First-principles data

In₃PAs₂ in Pmm2 / HSE06+D4 / computed energy band gap: 0.7 eV [expt.: In3PAs2 (alloy, F-43m): band gap = 0.7 eV (0 K, transmission edge and photoluminescence)]
Ge₃SSeTe in P3m1 / DFT (r2SCAN) (remark: doubtful: it includes the strain energy of another functional's geometry) / E_form: -0.1 eV atom⁻¹
LiPdAgIn in F4̄3m / DFT (PBEsol) / density of electronic states g(E) within roughly 0.2 eV on either side of the Fermi level: 0.328 states/eV per atom / average Fermi velocity: 10.62 10⁵ m/s / Voigt–Reuss–Hill shear modulus: 21.53 GPa / Hill Young's modulus E_H: 60.20 GPa / elastic stiffness coefficient c11: 102.6 GPa / elastic stiffness coefficient c12: 96.76 GPa
double perovskite LiLa₂TaO₆, (010)-oriented surface, thickness t = 11.5 Å / HSE06@PBE / electron affinity: 1.5 eV
PtPdSi₂ in P2₁/m, (010)-oriented surface, thickness t = 5.3 Å / DFT (PBEsol) / density of electronic states g(E) within roughly 0.2 eV on either side of the Fermi level: 0.408 states/eV per atom
HfSnSSe₃ in P3m1, neutral missing Se atom (site 3 of 3), 24-site supercell, all Δμ = 0 relative to the elemental phases / WC (remark: doubtful: it includes the strain energy of another functional's geometry) / defect formation enthalpy ΔH_f: 3.6 eV
SnSi₂Ge₃ in Pmn2₁, (100)-oriented surface, H-terminated 6.1 Å slab / DFT (PBEsol) / γ (relative to bulk and molecular H₂): 0.273 J m⁻²
WSTe in R3m, sheet, 2 layers / PBE+D3(BJ) (remark: doubtful) / electron affinity: 3.0 eV
Ta₂GaAg₅ in P4̄m2 / DFT (LDA) / cell volume per atom: 16 Å3/atom
LiCr₃O₈ in Pnnm, neutral O self-interstitial, supercell size: 48 atoms / r2SCAN+rVV10 (remark: not the ground state) / total magnetic moment per cell: 12 Bohr magnetons / maximum local spin moment: 2.298 Bohr magnetons
Mo₂CSi in Pmn2₁, (100)-oriented surface, thickness t = 8.9 Å / DFT (PBEsol) / work function φ: 4.5 eV
InAlP₂ in Cm, (010)-oriented surface, thickness t = 10.0 Å / PBE+D3(BJ) (remark: doubtful: it includes the strain energy of another functional's geometry) / E_surf: 0.9 J m⁻²
AlBN₂ in Cm / DFT (PBE) / unit-cell edge length a: 11.40 Å / cell length b: 2.676 Å / lattice parameter c: 4.903 Å / theoretical density: 3.090 g/cm^3 / mean NN distance: 1.592 Å / lattice parameter β (conventional cell): 108.9 °
thortveitite-type In₂Si₂O₇, N dopant on an O site (site 2 of 3), doped with 7.14% nitrogen / DFT (LDA) / total magnetic moment per cell: 1 Bohr magnetons / maximum local spin moment: 0.442 Bohr magnetons
FePdSi4 in R-3m / DFT (PBEsol) / density of electronic states g(E) within roughly 0.2 eV on either side of the Fermi level: 0.404 states/eV per atom
SiGe in Pmma, (100)-oriented surface, H-terminated 3.9 Å slab / HSEsol / IP: 5.5 eV